LuIn3 (Pm-3m, cubic), (111) surface, 7.7 Å thin film by DFT-LDA -> workfunction 4.24 eV
cubic CdF2, (111) surface, 15.8 Å thin film by DFT (PBE) -> calculated min. direct gap 3.336 eV; vs measured: bulk CdF2 (Fm-3m): smallest direct gap 8.7 eV